Computed values

compound  space group  case  experimental value  functional  remark  result
cubic SnAu2Ni  F-43m  -  -  RPBE  -  mean density of states in a window of roughly ±0.2 eV centred on EF 0.569 states/eV per atom; mean carrier speed at the Fermi energy 6.082 10⁵ m/s
tetragonal AuPt  P4/mmm  (110) plane strained biaxially by -1%  -  DFT (PBEsol)  -  mean density of states in a window of roughly ±0.2 eV centred on EF 0.844 states/eV per atom; mean carrier speed at the Fermi energy 4.835 10⁵ m/s; ΔE vs. the undeformed cell 1.257 meV atom⁻¹; direction-averaged in-plane stress σip (positive for tension) -1.335 GPa
Zr2Nb3CN4  Immm  -  -  LAK  -  mean density of states in a window of roughly ±0.2 eV centred on EF 0.386 states/eV per atom
orthorhombic GaGd  Cmcm  (001) plane strained biaxially by +0.5%  GaGd (Cmcm): ordered moment 6.7 μB (for Gd, give or take 0.4, at 3.6 K, by neutron diffraction, on a powder)  DFT (PBEsol)  -  mean density of states in a window of roughly ±0.2 eV centred on EF 0.833 states/eV per atom; mean carrier speed at the Fermi energy 2.885 10⁵ m/s; spin polarization near the Fermi level -3.23 %; maximum spin magnetic moment on a single atom 6.922 Bohr magnetons; ΔE vs. the undeformed cell 0.321 meV atom⁻¹; direction-averaged in-plane stress σip (positive for tension) 0.543 GPa
tetragonal FeMnBa2O6  P4/mmm  -2.4% axial strain along [100] at fixed cross-section  -  DFT (PBEsol)  -  mean density of states in a window of roughly ±0.2 eV centred on EF 0.350 states/eV per atom; spin polarization near the Fermi level 53.68 %; axial stress under uniaxial loading (tensile positive) -7.250 GPa
hexagonal CuNi  P-6m2  at the lattice parameters of NiPt  -  r2SCAN meta-GGA  doubtful  mean density of states in a window of roughly ±0.2 eV centred on EF 0.989 states/eV per atom; spin polarization near the Fermi level -61.77 %
monoclinic TiZrSe4  P2/m  (100) plane strained biaxially by -1.2%  -  PBE+D3(BJ)  doubtful  mean density of states in a window of roughly ±0.2 eV centred on EF 0.232 states/eV per atom
orthorhombic NiPtV  Imm2  +2% axial strain in the [100] direction  -  DFT (PBEsol)  -  mean density of states in a window of roughly ±0.2 eV centred on EF 0.828 states/eV per atom; mean carrier speed at the Fermi energy 3.347 10⁵ m/s; ΔE vs. the undeformed cell 4.459 meV atom⁻¹; axial stress under uniaxial loading (tensile positive) 4.983 GPa
rhombohedral Al4Ni3Co  R-3m  (0001) plane strained biaxially by +1.5%  -  DFT (PBEsol)  -  mean density of states in a window of roughly ±0.2 eV centred on EF 0.507 states/eV per atom; ΔE vs. the undeformed cell 6.064 meV atom⁻¹; direction-averaged in-plane stress σip (positive for tension) 5.584 GPa
IrCoAl2  P4/mmm  -  -  r2SCAN meta-GGA  -  mean density of states in a window of roughly ±0.2 eV centred on EF 0.217 states/eV per atom; mean carrier speed at the Fermi energy 6.229 10⁵ m/s; spin polarization near the Fermi level 42.34 %; maximum spin magnetic moment on a single atom 0.621 Bohr magnetons
orthorhombic Bi2W3Sc3  Amm2  external pressure of 2 GPa  -  DFT-LDA  -  mean density of states in a window of roughly ±0.2 eV centred on EF 0.869 states/eV per atom
cubic PbGe  F-43m  (110) plane strained biaxially by +2.25%  -  r2SCAN meta-GGA  -  mean density of states in a window of roughly ±0.2 eV centred on EF 0.170 states/eV per atom; mean carrier speed at the Fermi energy 7.389 10⁵ m/s; ΔE vs. the undeformed cell 8.265 meV atom⁻¹; direction-averaged in-plane stress σip (positive for tension) 1.826 GPa
hexagonal SbTaBi2Br2  P-6m2  at the lattice parameters of SbTaBi2Cl2  -  DFT-LDA  -  mean density of states in a window of roughly ±0.2 eV centred on EF 0.476 states/eV per atom
Mg2CdFeO4  P4/mmm  -  -  DFT (PBE)  -  mean density of states in a window of roughly ±0.2 eV centred on EF 0.369 states/eV per atom; spin polarization near the Fermi level -69.53 %; maximum spin magnetic moment on a single atom 2.740 Bohr magnetons
hexagonal Ti3HfN4  P-6m2  -  -  SCAN  doubtful: the k-mesh, or the interpolation on it, may be too coarse  mean density of states in a window of roughly ±0.2 eV centred on EF 0.311 states/eV per atom
AuCuSn8  C222  +0.8% uniaxial strain along [010]  -  vdW-DF-cx  doubtful  mean density of states in a window of roughly ±0.2 eV centred on EF 0.469 states/eV per atom